## Ni2CuZn (space group C2/m)
PET-OMat-S (machine-learned potential) results
GH: 62.66 GPa
aggregate Young's modulus Y (VRH): 166.6 GPa
ν (Hill average): 0.329
polycrystalline longitudinal sound velocity: 5.285 km/s
S-wave velocity of the polycrystalline material: 2.667 km/s
θD^el: 393.2 K

## BiSbSTe2 (space group Cm), +2% uniaxial strain along [010], other dimensions held
rVV10 results
lowest Γ-point phonon frequency excluding acoustic modes (imaginary reported as negative): -41.13 cm⁻¹

## RbNaSe (space group P4/nmm)
PBEsol results
elastic stiffness c13: 15.99 GPa
elastic stiffness c33: 32.43 GPa
elastic stiffness c44: 10.11 GPa
ν (Hill average): 0.274
polycrystalline longitudinal sound velocity: 3.244 km/s
S-wave velocity of the polycrystalline material: 1.811 km/s

## BiGaSe4 (space group Cmmm)
r²SCAN results
remark: without LO-TO splitting
highest optical phonon frequency at Γ: 173 cm⁻¹

## Ag2CaSiSTe3 (space group Cm)
HSE06 results
remark: without LO-TO splitting
highest optical phonon frequency at Γ: 483 cm⁻¹

## AgPN2 (space group I-42d)
AFQMC results
cohesive energy (E_coh): 4.169 eV per atom

## Ca3HfZr2N6 (space group C2/m)
HSE06 results
mean interatomic distance between hafnium and its 6 nearest neighbouring atoms: 2.237 Å
mean interatomic distance between zirconium and its 6 nearest neighbouring atoms: 2.247 Å

## Si7C (space group Pm)
SCAN results
remark: doubtful: it includes the strain energy of another functional's geometry
ΔHf: 0.17 eV per atom

## Ge6SiC (space group R3m)
r²SCAN results
lowest Γ-point phonon frequency excluding acoustic modes (imaginary reported as negative): 59.38 cm⁻¹

## CeAu2In (space group Fm-3m)
r²SCAN results
electronic DOS in a window of about ±0.2 eV centered on the Fermi energy: 0.681 states/eV per atom
avg. Fermi velocity vF: 4.825 10⁵ m/s
DOS spin polarization near EF: 26.98 %
maximum spin magnetic moment on a single atom: 0.916 Bohr magnetons

## Li4NiZn3 (space group P4/mmm)
PBEsol results
calculated band gap Eg: 0.00 eV

## CuAl2 (space group I4_1/amd)
r²SCAN results
electronic DOS in a window of about ±0.2 eV centered on the Fermi energy: 0.311 states/eV per atom
ΔE relative to I4/mcm: 67.76 meV per atom

## zinc silicon nitride (space group I-42d), +2.4% biaxial strain in the (001) plane
PBEsol results
energy relative to the unstrained structure: 9.449 meV per atom
average in-plane stress (tensile positive): 6.072 GPa

## ZrOSe (space group P4/nmm)
GLLB-SC results
calculated lowest direct band-gap energy E_dir: 1.449 eV

## Pb3CdS2Se2 (space group Pmm2)
SCAN results
remark: doubtful: it includes the strain energy of another functional's geometry
ΔHf: -0.59 eV per atom

## PtZrHfSe6 (space group P3m1)
rVV10 results
average volume per atom: 24.7 A^3/atom

## TaLa2NaS3O3 (space group Pc)
MACE-MPA-0+D3(BJ) (machine-learned potential) results
GH: 29.76 GPa
aggregate Young's modulus Y (VRH): 77.73 GPa
highest Gamma-point phonon wavenumber of the calculated cell: 614.2 cm⁻¹
ν (Hill average): 0.306
polycrystalline longitudinal sound velocity: 4.401 km/s
S-wave velocity of the polycrystalline material: 2.327 km/s

## Ca3GeN3 (space group R-3)
PBEsol results
remark: doubtful
static dielectric constant κ: 15.2

## Ca2BaSb2 (space group P-3m1)
PET-MAD-S 1.6+D3(BJ) (machine-learned potential) results
GH: 19.51 GPa
aggregate Young's modulus Y (VRH): 48.63 GPa
elastic stiffness c11: 58.11 GPa
elastic stiffness c12: 23.39 GPa
elastic stiffness c13: 21.25 GPa
elastic stiffness c33: 42.87 GPa

## Al2In2P3As (space group Pmm2)
r²SCAN results
lowest Γ-point phonon frequency excluding acoustic modes (imaginary reported as negative): 59.05 cm⁻¹
average lattice thermal conductivity at 300 K: 24.05 W m-1 K-1
κl,avg (300 K, no isotope scattering): 24.11 W m-1 K-1

## Sc2CS (space group I-42d)
r²SCAN results
harmonic mean of the directional hole effective masses: 0.634 m0

## Lu2YF3Br6 (space group C2/m)
HSE06+D3(BJ) results
average volume per atom: 27.0 A^3/atom

## Zr4N2SbS (space group P-6m2)
SevenNet-0 (machine-learned potential) results
ΔHf: -1.37 eV per atom

## Ni3Mg2Si Laves phase
AM05 results
electronic DOS in a window of about ±0.2 eV centered on the Fermi energy: 0.387 states/eV per atom

## Ni2Mo3V3 (space group R32)
PET-OMat-S (machine-learned potential) results
average volume per atom: 13.6 A^3/atom

## YCaB2O6 (space group R-3), on the lattice of BaYB2O6
HISS results
remark: doubtful: the average over energy may be far from the value at the Fermi level itself, and can even change the other way
electronic DOS in a window of about ±0.2 eV centered on the Fermi energy: 0.700 states/eV per atom

## AlBN2 (space group Pmc2_1)
HSE06 results
calculated lowest direct band-gap energy E_dir: 6.079 eV

## Sr2RuH6 (space group Fm-3m), +2% biaxial strain in the (001) plane
r2SCAN+D3(BJ)-ATM results
remark: without LO-TO splitting
highest optical phonon frequency at Γ: 1783 cm⁻¹

## half-Heusler BiRhHf
PBEsol results
calculated lowest direct band-gap energy E_dir: 0.303 eV

## AuCuPb2O4 (space group P4/mmm)
r²SCAN results
remark: without LO-TO splitting
highest optical phonon frequency at Γ: 669 cm⁻¹

## calcium stannate (space group Cmcm)
HSE06 results
calculated band gap Eg: 4.27 eV
lab value: CaSnO3 (perovskite, Pnma): optical gap 4.44 eV

## AuAg3Se2 (space group R32)
HLE16 results
calculated lowest direct band-gap energy E_dir: 1.873 eV
lab value: AuAg3Se2 (I4132): band gap 0.9 eV (powder, diffuse reflectance)